crystal	space group	theory	remark	highest-frequency Γ mode without LO–TO splitting [1/cm]	expt.
BaVS3	Cc	DFT (r2SCAN)	without LO-TO splitting	474	BaVS3 (P63/mmc): highest zone-centre phonon = 366 cm⁻¹ (single crystal, Raman scattering at room temperature)
BaMnF5	P2_12_12_1	r2SCAN+U	without LO-TO splitting	642	-